ZnSiO3 in Cm, monoclinic | MACE-MPA-0 (machine-learned potential) | G_VRH 45.41 GPa | isotropic Young's modulus in the Voigt–Reuss–Hill (VRH) scheme 117.9 GPa | Poisson's ratio (Voigt–Reuss–Hill average) 0.298 | polycrystalline longitudinal sound velocity 5.932 km/s | aggregate shear-wave velocity VS 3.180 km/s | θD^el 483.4 K
Ti2La2O7 in Cmc21, orthorhombic, +2% biaxial strain parallel to (001) | r²SCAN | computed bandgap 3.0 eV; vs experiment: unstrained Ti2La2O7 (monoclinic perovskite, P21): band gap 3.8 eV
TaN in P63/mmc, hexagonal | GGA-PBEsol | calculated density 15.24 g/cm3 | mean nearest-neighbour (NN) spacing 2.222 Å | unit-cell edge length a 2.892 Å | unit-cell parameter c 5.864 Å | minimum pair distance r_min around Ta sites 2.222 Å; vs experiment: a = 3.048, c = 4.918 Å (diffraction); TaN (phase not stated): density 13.7 g/cm³
AlIn2Sb3 in P3m1, trigonal | GGA-PBEsol | average volume per atom 33 Å3/atom